Calculated properties

r2SCAN+D3(BJ) run on triclinic C3H6N8O6 (P-1), 1 GPa (remark: doubtful: two programs disagree under rVV10) finished: unit-cell parameter c = 10.25 angstrom [measured: C3H6N8O6 (P-1): a = 6.401, b = 7.644, c = 10.107 Å (single crystal, 298 K, single-crystal X-ray diffraction, on the paper's own axes)]
r2SCANh run on Ge (P43212), +1% biaxial strain in the (001) plane finished: computed band gap Eg = 1.03 eV
PET-OMat-S (machine-learned potential) run on monoclinic CrTi3P4 (P2/m) (remark: not the ground state) finished: formation energy per atom = -0.97 eV/atom
vdW-DF2 run on tetragonal MnRh2Cd4 (P4/mmm) (remark: doubtful: it includes the strain energy of another functional's geometry) finished: formation energy per atom = 0.00 eV/atom
PET-MAD-S 1.6 (machine-learned potential) run on orthorhombic MgAg2GeSe4 (Fmm2) finished: energy relative to the I-4 ordering = 14.36 meV atom⁻¹
PET-OMat-S (machine-learned potential) run on trigonal Mn2FeNi9 (P-3m1) finished: arithmetic mean of the Voigt and Reuss shear moduli = 92.10 GPa, Young's modulus (Voigt–Reuss–Hill average) = 236.4 GPa, elastic modulus C11 = 333.4 GPa, elastic modulus C12 = 119.9 GPa, elastic modulus C13 = 93.07 GPa, elastic modulus C33 = 360.6 GPa
HSE06 run on trigonal GaSc3N3As (P3m1) (remark: doubtful: it includes the strain energy of another functional's geometry) finished: formation energy per atom = -1.12 eV/atom
r2SCAN run on trigonal LaHfPO6 (P312), using the LaHfSbO6 cell parameters finished: elastic modulus C13 = 27.31 GPa, elastic modulus C33 = 123.3 GPa, elastic modulus C44 = 29.66 GPa, Poisson's ratio (Voigt–Reuss–Hill average) = 0.282, longitudinal sound velocity vl (polycrystalline) = 5.016 km s⁻¹, polycrystalline shear wave velocity = 2.764 km s⁻¹